With PBE, we obtain for Hf3AlN [Cmcm] (+0.75% biaxial strain parallel to (001)) a lattice parameter along the a axis of 3.343 Å, a cell length b of 11.47 Å, a c of 8.842 Å, a ρ of 11.29 g cm⁻³, a mean nearest-neighbour (NN) spacing of 2.378 Å and a d_min(N–first shell) of 2.252 Å. When unstrained Hf3AlN (phase not stated) is measured, the density is 11.2 g/cm³ (ceramic).

Calculations on β-GaAlO3 with PBEsol yield a lattice parameter along the a axis of 12.11 Å, a cell length b of 2.997 Å, a c of 5.714 Å, a ρ of 4.769 g cm⁻³, a mean nearest-neighbour (NN) spacing of 1.807 Å and a conventional-cell β of 103.5 degrees.

Calculations on IrCoAl4 [Cmmm] (+1.5% uniaxial deformation along [100]) with PBEsol yield a lattice parameter along the a axis of 5.499 Å, a cell length b of 8.351 Å, a c of 4.153 Å, a ρ of 6.253 g cm⁻³, a mean nearest-neighbour (NN) spacing of 2.478 Å and a d_min(Ir–first shell) of 2.500 Å.

With LDA, we obtain for CrVSe4 [Cmmm] (under 5 GPa) a lattice parameter along the a axis of 8.090 Å, a cell length b of 8.131 Å, a c of 3.279 Å, a ρ of 6.448 g cm⁻³, a mean nearest-neighbour (NN) spacing of 2.345 Å and an average Cr-site bond length (6 nearest neighbors) of 2.339 Å.

Calculations on ScInGa2O6 [P-3m1] with PBEsol yield a lattice parameter along the a axis of 3.311 Å, a c of 11.88 Å, a ρ of 5.816 g cm⁻³, a mean nearest-neighbour (NN) spacing of 1.980 Å, a d_min(In–first shell) of 2.188 Å and a longest center-to-vertex distance in the In coordination polyhedron of 2.188 Å.

Calculations on sodium ferrite [P41212] with PBEsol yield a lattice parameter along the a axis of 5.557 Å, a c of 7.079 Å, a ρ of 3.368 g cm⁻³ and a mean nearest-neighbour (NN) spacing of 1.954 Å. Experiment gives it a = 5.631, c = 7.377 Å (γ, 1373 K, neutron powder diffraction). Experiment gives NaFeO2 (phase not stated) a density of 4.05 g/cm³.

With r2SCAN+D3(BJ), we obtain for alpha-AuO2F6 (+4.5% biaxial strain parallel to (001)) a lattice parameter along the a axis of 4.930 Å, a cell length b of 5.184 Å, a c of 4.849 Å, a ρ of 4.976 g cm⁻³, a mean nearest-neighbour (NN) spacing of 1.751 Å and a d_min(F–first shell) of 1.917 Å. Experimentally, AuO2F6 (P-1) has a = 4.933, b = 4.973, c = 5.006 Å (diffraction, on the paper's own axes).

With PBEsol, we obtain for HfWAlC [P-6m2] a lattice parameter along the a axis of 3.106 Å, a c of 13.84 Å, a ρ of 11.53 g cm⁻³, a mean nearest-neighbour (NN) spacing of 2.335 Å, a d_min(Al–first shell) of 2.780 Å and a longest center-to-vertex distance in the Al coordination polyhedron of 3.106 Å.

With rev-vdW-DF2, we obtain for Mo2STe3 [P-3m1] (-1.5% biaxial strain in the (0001) plane) a lattice parameter along the a axis of 3.388 Å, a c of 27.50 Å, a ρ of 7.374 g cm⁻³, a mean nearest-neighbour (NN) spacing of 2.624 Å, a d_min(Mo–first shell) of 2.446 Å and a longest center-to-vertex distance in the Mo coordination polyhedron of 2.724 Å.

With PBEsol, we obtain for Ga2CS [P3m1] (remark: doubtful) a lattice parameter along the a axis of 3.463 Å and a mean nearest-neighbour (NN) spacing of 2.062 Å.

With PBE, we obtain for MoRe [P3m1] (under 4 GPa) a lattice parameter along the a axis of 2.765 Å, a c of 9.214 Å, a ρ of 15.36 g cm⁻³, a mean nearest-neighbour (NN) spacing of 2.734 Å, a d_min(Mo–first shell) of 2.765 Å and a longest center-to-vertex distance in the Mo coordination polyhedron of 2.885 Å.

With PBEsol, we obtain for IrCoGe [P63/mmc] a lattice parameter along the a axis of 4.036 Å, a c of 5.367 Å, a ρ of 14.21 g cm⁻³, a mean nearest-neighbour (NN) spacing of 2.448 Å, a d_min(Co–first shell) of 2.330 Å and a longest center-to-vertex distance in the Co coordination polyhedron of 2.330 Å.

With PBE, we obtain for BaNi2PAs [P4mm] (-1.6% uniaxial strain along [110]) a lattice parameter along the a axis of 3.947 Å, a c of 6.230 Å, a ρ of 6.173 g cm⁻³, a mean nearest-neighbour (NN) spacing of 2.511 Å, a d_min(Ba–first shell) of 3.296 Å and a longest center-to-vertex distance in the Ba coordination polyhedron of 3.947 Å.

Calculations on PbZnGeS4 [R3m] with PBE+D3(BJ) yield a lattice parameter along the a axis of 3.661 Å, a c of 41.64 Å, a ρ of 4.880 g cm⁻³ and a mean nearest-neighbour (NN) spacing of 2.458 Å.

Calculations on Ge3Si13 [Cm] (+1% uniaxial deformation along [100]) with PBE yield a lattice parameter along the a axis of 25.88 Å, a cell length b of 3.900 Å, a c of 6.755 Å, a ρ of 2.851 g cm⁻³, a mean nearest-neighbour (NN) spacing of 2.386 Å and a d_min(Si–first shell) of 2.364 Å.

Calculations on WMoS2Se2 [P-6m2] (+1% uniaxial deformation along [1-100]) with PBE+D3(BJ) yield a lattice parameter along the a axis of 3.235 Å, a c of 12.38 Å, a ρ of 7.471 g cm⁻³, a mean nearest-neighbour (NN) spacing of 2.469 Å, a d_min(Mo–first shell) of 2.415 Å and a longest center-to-vertex distance in the Mo coordination polyhedron of 2.423 Å.

Calculations on a 2D form of germanium selenide (-2% in-plane uniaxial strain perpendicular to the shortest lattice vector) with PBEsol yield a lattice parameter along the a axis of 3.974 Å, a cell length b of 3.970 Å, a mean nearest-neighbour (NN) spacing of 2.504 Å, a height difference Δz between the highest and lowest atoms of 2.670 Å, a d_min(Se–first shell) of 2.504 Å and a longest center-to-vertex distance in the Se coordination polyhedron of 2.689 Å.

With PBEsol, we obtain for CdZn2SSe2 [P3m1] (under 1 GPa) a lattice parameter along the a axis of 4.004 Å, a c of 9.836 Å, a ρ of 5.268 g cm⁻³, a mean nearest-neighbour (NN) spacing of 2.397 Å, a d_min(S–first shell) of 2.301 Å and a longest center-to-vertex distance in the S coordination polyhedron of 2.488 Å.

Calculations on Ba2CuNi2O5 [Cmmm] with PBE+U yield a lattice parameter along the a axis of 4.145 Å, a cell length b of 19.52 Å and a c of 3.828 Å.

Calculations on Ta2Mo2SeTe7 [Pm] (+2.25% biaxial strain parallel to (001)) with r2SCAN+rVV10 yield a lattice parameter along the a axis of 6.545 Å, a cell length b of 3.592 Å, a c of 13.40 Å, a ρ of 8.056 g cm⁻³, a mean nearest-neighbour (NN) spacing of 2.733 Å and a d_min(Te–first shell) of 2.693 Å.

With PBE, we obtain for NdFe12C6 [R-3m] a lattice parameter along the a axis of 9.171 Å and a c of 7.446 Å.

Calculations on SrCaRu2O6 [I-42m] (-0.5% biaxial strain parallel to (001)) with PBE yield a lattice parameter along the a axis of 5.461 Å, a c of 8.021 Å, a ρ of 5.911 g cm⁻³, a mean nearest-neighbour (NN) spacing of 2.091 Å, a d_min(Ca–first shell) of 2.411 Å and a longest center-to-vertex distance in the Ca coordination polyhedron of 2.411 Å.

With rev-vdW-DF2, we obtain for WMo3O12 [Pm] (+2% biaxial strain parallel to (001)) a lattice parameter along the a axis of 3.946 Å, a cell length b of 3.796 Å, a c of 13.76 Å, a ρ of 5.346 g cm⁻³, a mean nearest-neighbour (NN) spacing of 1.783 Å and a d_min(Mo–first shell) of 1.682 Å.

Calculations on Ruddlesden-Popper barium orthoplumbate (under 5 GPa) with PBE yield a lattice parameter along the a axis of 4.305 Å, a c of 13.26 Å, a ρ of 7.376 g cm⁻³, a mean nearest-neighbour (NN) spacing of 2.268 Å, a d_min(O–first shell) of 2.152 Å and a longest center-to-vertex distance in the O coordination polyhedron of 2.172 Å. Measurements on Ba2PbO4 (K2NiF4 type, I4/mmm) at ambient pressure find a = 4.296, c = 13.3 Å. Measurements on Ba2PbO4 (tetragonal, I4/mmm) at ambient pressure find a density of 7.34 g/cm³.

Calculations on Ba2MnAs2O9 [P21/m] with PBE+U yield a lattice parameter along the a axis of 8.728 Å, a cell length b of 5.848 Å, a c of 9.539 Å and a conventional-cell β of 116.3 degrees.

With PBE, we obtain for BiSbO4 [Cmmm] (at 8 GPa) a lattice parameter along the a axis of 7.090 Å, a cell length b of 7.254 Å, a c of 3.277 Å, a ρ of 7.779 g cm⁻³, a mean nearest-neighbour (NN) spacing of 2.048 Å and a d_min(O–first shell) of 1.947 Å.

Calculations on α-lithium aluminum hexahydride (+2% uniaxial deformation along [0001]) with PBEsol yield a lattice parameter along the a axis of 7.906 Å, a c of 9.544 Å, a ρ of 1.039 g cm⁻³, a mean nearest-neighbour (NN) spacing of 1.793 Å, a d_min(H–first shell) of 1.744 Å and a longest center-to-vertex distance in the H coordination polyhedron of 2.058 Å. In experiments on unstrained Li3AlH6 (R-3), the density is 1.02 g/cm³. In experiments on unstrained Li3AlH6 (rhombohedral, R-3), a = 8.071, c = 9.513 Å (powder, hexagonal setting, quoted experimental data).

With PBE, we obtain for HfZr3Au6In6 [I-42m] (-0.8% biaxial strain parallel to (001)) a lattice parameter along the a axis of 6.044 Å, a c of 17.81 Å, a ρ of 11.86 g cm⁻³, a mean nearest-neighbour (NN) spacing of 3.015 Å, a d_min(In–first shell) of 3.007 Å and a longest center-to-vertex distance in the In coordination polyhedron of 3.127 Å.

With PBE, we obtain for a sheet of SnPt3S2Se6 (+1.6% uniaxial strain along a shortest lattice vector) a lattice parameter along the a axis of 3.788 Å, a cell length b of 12.83 Å, a mean nearest-neighbour (NN) spacing of 2.492 Å, a height difference Δz between the highest and lowest atoms of 3.092 Å, a d_min(Se–first shell) of 2.524 Å and a longest center-to-vertex distance in the Se coordination polyhedron of 2.731 Å.

Calculations on Cd2SeTe [P3m1] with PBEsol yield a lattice parameter along the a axis of 4.447 Å, a c of 7.280 Å, a ρ of 5.745 g cm⁻³, a mean nearest-neighbour (NN) spacing of 2.683 Å and a minimum nearest-neighbour distance for Cd of 2.637 Å.

With PBE, we obtain for hexagonal tungsten trioxide [P6/mmm] a lattice parameter along the a axis of 7.459 Å, a c of 3.834 Å, a ρ of 6.251 g cm⁻³ and a mean nearest-neighbour (NN) spacing of 1.919 Å. As measured, it has a = 7.298, c = 3.899 Å (powder, diffraction). As measured, WO3 (α) has a density of 7.29 g/cm³ (theoretical (X-ray) density).

Calculations on Zr3Si2O10 [I4/mmm] (at 1.5 GPa) with PBE yield a lattice parameter along the a axis of 3.476 Å, a c of 24.85 Å, a ρ of 5.420 g cm⁻³, a mean nearest-neighbour (NN) spacing of 2.110 Å and an average Si-site bond length (8 nearest neighbors) of 2.080 Å.